Calculated properties

[r2SCAN] ZnCs2F5 (P4/mmm, no. 123), (001) in-plane biaxial strain of +1%: volume = 21.6 A^3/atom
[HSE06+D3(BJ)] CdNSe3 (R-3, no. 148): volume = 20.0 A^3/atom
[r2SCAN+D3(BJ)] TiMoS4 (R3m): volume = 18.3 A^3/atom
[PET-OMAD-S (machine-learned potential)] Ruddlesden-Popper TiSr2O4 (I4/mmm, no. 139), (110) in-plane biaxial strain of +1%: volume = 13.5 A^3/atom [expt.: unstrained TiSr2O4 (I4/mmm): volume = 13.58 Å³/atom (diffraction)]